1. Ta2O5 [I-4]: r²SCAN static relative permittivity 33.7; vs measured: Ta2O5 (phase not stated): static permittivity 26
2. orthorhombic MgSiN2 [Pna21]: r²SCAN static relative permittivity 8.3; vs measured: static permittivity 10 (powder)
3. cubic ErSc3O6 [Ia-3, No. 206]: r²SCAN static relative permittivity 16.4
4. orthorhombic LaTeBr [Pmmn, No. 59]: r²SCAN+D4 static relative permittivity 12.1
5. orthorhombic K2NiP2 [Cmcm, No. 63]: r²SCAN static relative permittivity 11.4
6. orthorhombic Ba3Ga2N4 [Pnna, No. 52]: r²SCAN static relative permittivity 27.9
7. rhombohedral Li3BiBr6 [R3, No. 146]: r²SCAN static relative permittivity 16.1
8. cubic AlSb [F-43m, No. 216]: r²SCAN static relative permittivity 11.5; vs measured: static permittivity 11 (zincblende)
9. triclinic PbB2O2F4 [P1, No. 1]: r²SCAN static relative permittivity 11.6
10. rhombohedral NaRaF3 [R-3c, No. 167]: r²SCAN+rVV10 static relative permittivity 15.9
11. rhombohedral NaOCN [R3m, No. 160]: r²SCAN static relative permittivity 4.1
12. tetragonal K2MgBr4 [I4/mmm, No. 139]: r²SCAN+rVV10 static relative permittivity 10.6